DFT results

When Pd5PtMn2 (No. 123) is calculated with DFT (PBEsol), the net magnetic moment μ is 1.07 μ_B/atom. When PtSi (No. 216) (at a pressure of 12 GPa) is calculated with DFT (PBE), the average volume per atom is 18.7 Å³/atom. In the lab, PtSi (Pnma) at ambient pressure shows a volume of 14.79 Å³/atom (diffraction). We ran DFT (PBEsol) on NiRuCo2 (No. 65) and found that its formation energy per atom is 0.14 eV/atom. We ran rev-vdW-DF2 on ordered W0.5Mo0.5Te2 (No. 187) (-2.25% isotropic strain within the (0001) plane) and found that its electron effective mass is 0.40 m_0. We ran DFT (PBEsol) on IrCoW (No. 74) and found that its unit-cell edge length a is 4.672 angstrom, its cell parameter along the b axis is 5.079 angstrom, its lattice constant c is 6.789 angstrom, its ρ is 17.93 g cm⁻³ and its ⟨dNN⟩ is 2.515 angstrom. We ran DFT (PBE) on InSe (P63mc) and found that its mean density of states in a window of roughly ±0.2 eV centred on EF is 0.428 states/eV per atom and its energy per atom referenced to the I4/mcm structure is 105.1 meV/atom. We ran DFT-LDA on MoCoAl10 (R-3) (-0.5% uniaxial strain along [1-100]) and found that its unit-cell edge length a is 4.835 angstrom, its lattice constant c is 25.70 angstrom, its ρ is 4.053 g cm⁻³, its ⟨dNN⟩ is 2.638 angstrom, its shortest Mo–X distance (X in the first shell) is 2.697 angstrom and its d_max from Mo to its first coordination shell is 2.802 angstrom. When 4H-SiC (uniaxial ε_[0001] = -3%, ε⊥ = 0) is calculated with HSE06 hybrid DFT, the calculated smallest valence-to-conduction band gap at the same k-point is 4.431 eV. In the lab, unstrained SiC (3C, F-43m) shows a smallest direct gap of 6.0 eV (298 K). When YRu2Si2 (I4/mmm) is calculated with DFT (PBE) (remark: without LO-TO splitting), the highest phonon wavenumber at q = 0 (without LO–TO splitting) is 390 cm-1. When SiO2 (No. 82) is calculated with DFT (PBE) (remark: doubtful), the ⟨dNN⟩ is 1.622 angstrom. When SnTiSi2O8 (No. 143) (P3 configuration, 100% heteroatomic pairs) is calculated with DFT (PBE), the unit-cell edge length a is 5.563 angstrom, the lattice constant c is 9.314 angstrom, the ρ is 2.333 g cm⁻³ and the ⟨dNN⟩ is 1.669 angstrom. When demicheleite-(Br) (BiSBr) (No. 62) is calculated with r2SCAN+rVV10, the electron effective mass is 0.41 m_0.